First-principles data

Task: estimate the r2SCAN result for IrLa2Ge2 (C2/m, #12).
Answer: volume per atom 24.3 Å³/atom

Q: What does HSE06 give for wolframite InTaO4 (P2/c)?
A: The volume per atom is 12.1 Å³/atom.
In the lab, it shows a volume of 11.98 Å³/atom (diffraction).

Task: estimate the r2SCAN result for a (100)-oriented surface of AuV6Si (Pm-3, #200).
Answer: r²SCAN adsorption energy of CO -3.14 eV

Task: estimate the r2SCAN+rVV10 result for Os3W (P6_3/mmc, #194).
Answer: theoretical density 21.84 g/cm^3, ΔE vs. competing phases -4 meV/atom, E_coh 8.59 eV per atom and density of states at the Fermi level 0.79 per eV per atom